Simulation summary

tetragonal SnCs2Cl3Br (#107) by GGA-PBEsol → formation energy from the elements -1.63 eV atom⁻¹
tetragonal Ni8Ru (#139), (100) facet, slab thickness = 11.2 Å by r²SCAN → average nearest-neighbor distance ⟨dNN⟩ 2.431 Å, film thickness (nucleus to nucleus) 9.798 Å, shortest interatomic distance 2.380 Å
orthorhombic Cd3Mg2S5 (#44), (010) facet, slab thickness = 10.2 Å by HSE → calculated Eg 2.92 eV
tetragonal CaSrB4C4 (#97) by PET-OMat-S (machine-learned potential) → formation energy from the elements -0.33 eV atom⁻¹
TiTaNb3 (P-1), neutral Ti-on-Nb antisite (next to 4 Nb, 2 Ta and 2 Ti), 30-atom cell by r2SCAN+SOC → DOS within ~0.4 eV of EF 1.372 states/eV per atom
trigonal Mo2Ti3Si3C8 (#156), substitutional Al impurity at the Si site (site 1 of 3), with 16.7% aluminum by GGA-PBEsol → DOS within ~0.4 eV of EF 0.344 states/eV per atom
tetragonal Pb2AlTi5 (#140) by GGA-PBEsol → bulk modulus B0 115 GPa
rhombohedral BiInCs2I6 (#148) by r²SCAN → electron effective mass 0.16 m_e
tetragonal CoSc4 (#87), (101) facet, slab thickness = 5.9 Å by GAM → surface energy per unit area 1.68 J m⁻²
orthorhombic Sn5Ag (#65) by GAM (remark: doubtful: it includes the strain energy of another functional's geometry) → formation energy from the elements -0.01 eV atom⁻¹
Cd5HgSe6 (P31m) by r²SCAN → bulk modulus B0 51 GPa
orthorhombic Al2Ru (#70), substitutional Mg impurity at the Al site, 1 out of 16 by r²SCAN → ΔE_sub 1.61 eV
trigonal VTa2O6 (#162) by r²SCAN → formation energy from the elements -2.89 eV atom⁻¹
chalcopyrite silver selenogallate, substitutional C impurity at the Se site, 1 out of 16 by SCAN+rVV10 → calculated widest DOS gap near the Fermi level EF 0.481 eV, calculated energy of the lowest unoccupied state relative to the highest occupied state 0.158 eV [experimental value: undoped AgGaSe2 (chalcopyrite, I-42d): band gap 1.8 eV (298 K)]
Ru2ZrSi2, (100)-oriented slab, thickness: approx. 8 Å, indexing: ordered cell, substitution: Co for outermost Ru by HSE → calculated Eg 0.00 eV
rhombohedral CuCo3TaTi (#160), substitutional Hf impurity at the Ti site, 1 out of 4 by BEEF-vdW → DOS within ~0.4 eV of EF 1.331 states/eV per atom
monoclinic AcLi3AsP (#12) by PET-OMat-S (machine-learned potential) → polycrystalline shear modulus in the Voigt-Reuss-Hill approximation 37.21 GPa, VRH-averaged elastic modulus E 89.88 GPa, highest Γ-point phonon frequency of the simulation cell 410.6 cm⁻¹, formation energy referenced to the P-3m1 phases of Li3AcP2 and Li3AcAs2 2.442 meV per atom, νH 0.208, polycrystalline longitudinal sound velocity 4.515 km/s
akimotoite (magnesium metasilicate), substitutional Be impurity at the Si site, 1 out of 14 by GGA-PBEsol → net magnetic moment of the simulation cell (spin only) 2 Bohr magnetons, maximum spin magnetic moment on a single atom 0.394 Bohr magnetons
rhombohedral strontium tin oxide (#167) by r²SCAN → a-axis lattice constant 5.750 Å, unit-cell parameter c 13.90 Å
Ti4Au4AlTl3 (P-43m) by GGA-PBEsol → directionally averaged hole effective mass (harmonic mean) 1.156 m_e, polycrystalline shear modulus in the Voigt-Reuss-Hill approximation 40.50 GPa, VRH-averaged elastic modulus E 108.9 GPa, highest Γ-point phonon frequency of the simulation cell 298.2 cm⁻¹, formation energy referenced to the F-43m phases of TiAuAl and TiAuTl -8.278 meV per atom, νH 0.345
monoclinic Ge2SnTe4 (#12), (110) facet, slab thickness = 15.5 Å by optB86b-vdW → DOS within ~0.2 eV of EF 0.349 states/eV per atom
Mg3La4Zn (P4/mmm), neutral Mg vacancy (8-fold site), 32-atom cell by HSE → DOS within ~0.4 eV of EF 0.892 states/eV per atom
orthorhombic SnRh6Mg5 (#65) by rev-vdW-DF2 → DOS within ~0.4 eV of EF 0.511 states/eV per atom
FeNaGe2O6 pyroxene by HSE (remark: not the ground state) → maximum spin magnetic moment on a single atom 4.160 Bohr magnetons [experimental value: ordered moment 4.09 μB (for Fe, at 2.5 K, by neutron diffraction)]